DFT results

Ca₃Ge₂As₄ (P2₁/c, #14) was studied in r2SCAN+rVV10, where its total (electronic + ionic) dielectric constant equals 16.5.
Within r2SCAN+U, with HSE06's ε∞, Al₃VO₆ (R3, #146) is found to have a total (electronic + ionic) dielectric constant of 11.9.
La₃AgGeS₇ (P6₃, #173) was studied in r²SCAN, where its total (electronic + ionic) dielectric constant equals 15.4.
Within r2SCAN0, potassium hafnium fluoride (C2/c, #15) is found to have a total (electronic + ionic) dielectric constant of 7.4.
MgHgSi2P4 (I-4) was studied in r²SCAN, where its total (electronic + ionic) dielectric constant equals 12.7.
zinc-blende GaP (F-43m) was studied in B3LYP, where its total (electronic + ionic) dielectric constant equals 11.5. In the lab, it shows a static permittivity of 11.1 (zincblende, 300 K).
Sr2YTaO6 (P21/c) was studied in r²SCAN, where its total (electronic + ionic) dielectric constant equals 26.3. When Sr(Y0.5Ta0.5)O3 (alloy, perovskite) is measured, the static permittivity is 28 (ceramic, microwave frequency).
hafnium(IV) silicate (I4₁/amd, #141) was studied in r²SCAN, where its total (electronic + ionic) dielectric constant equals 11.6. Measurements on it find a static permittivity of 9.71 (powder, LCR meter at 1 MHz).
Within r²SCAN, SnWO4 (P213) is found to have a total (electronic + ionic) dielectric constant of 14.8.
ErCuO₂ (R3̄m, #166) was studied in r2SCANh, where its total (electronic + ionic) dielectric constant equals 9.7.
LiNb₂O₅ (Cmcm, #63) was studied in PBEsol+U, where its total (electronic + ionic) dielectric constant equals 15.5.
Within r2SCANh, dilithium oxide (Fm3̄m, #225) is found to have a total (electronic + ionic) dielectric constant of 6.9. In experiments on Li2O (Fm-3m), the static permittivity is 8.1 (single crystal, 298 K).
Within r²SCAN, Lu2(CN2)3 (R-3c) is found to have a total (electronic + ionic) dielectric constant of 8.4.
CaMg₂F₆ (C2/m, #12) was studied in r²SCAN, where its total (electronic + ionic) dielectric constant equals 6.1.
Cu₂BeGeS₄ (I4̄2m, #121) was studied in r2SCANh, where its total (electronic + ionic) dielectric constant equals 8.8.
Within r2SCAN+rVV10, PbY2Si2Se8 (Cc) is found to have a total (electronic + ionic) dielectric constant of 17.3.
Within HSEsol, ordered Mg₀.₅Cd₀.₅Se (Pna2₁, #33) is found to have a total (electronic + ionic) dielectric constant of 7.8.
Within r2SCAN+rVV10, SbAsTe₃ (C2/m, #12) is found to have a total (electronic + ionic) dielectric constant of 99.6.
orthorhombic barium digermanide was studied in r²SCAN, where its total (electronic + ionic) dielectric constant equals 18.7.
Within HSEsol, MgCd2Te3 (Cc) is found to have a total (electronic + ionic) dielectric constant of 8.9.
Within HSE, chalcopyrite CuBS₂ is found to have a total (electronic + ionic) dielectric constant of 8.0.
LiBeAs (P4/nmm, #129) was studied in r2SCANh, where its total (electronic + ionic) dielectric constant equals 14.9.
Within HSEsol, Sr₂CdO₂I₂ (C2/m, #12) is found to have a total (electronic + ionic) dielectric constant of 10.6.
ordered Mg₀.₂Cd₀.₈Se (P3m1, #156) was studied in HSE, where its total (electronic + ionic) dielectric constant equals 8.8.
cadmium telluromolybdate (P4̄2₁m, #113) was studied in r²SCAN, where its total (electronic + ionic) dielectric constant equals 24.5.
ScSbTe₃ (R3m, #160) was studied in r2SCAN+rVV10, where its total (electronic + ionic) dielectric constant equals 44.0.
Sr₂OTe (P4/nmm, #129) was studied in HSEsol, where its total (electronic + ionic) dielectric constant equals 11.6.
Within PBE0, Y₂Te₄O₁₁ (C2/c, #15) is found to have a total (electronic + ionic) dielectric constant of 21.5.
α-KNO3 (Pnma) was studied in r2SCANh, where its total (electronic + ionic) dielectric constant equals 4.2. Experiment gives KNO3 (Pnma) a static permittivity of 4.37 (powder, 293 K, radio-frequency dielectric measurement).
ordered Sr₀.₅Ca₁.₅LaBiO₆ (P1, #1) was studied in r2SCANh, where its total (electronic + ionic) dielectric constant equals 20.2.
Within HSEsol, ZnGaPS (R3m, #160) is found to have a total (electronic + ionic) dielectric constant of 9.6.
kesterite Ag2ZnGeS4 (I-4) was studied in HSE, where its total (electronic + ionic) dielectric constant equals 8.6.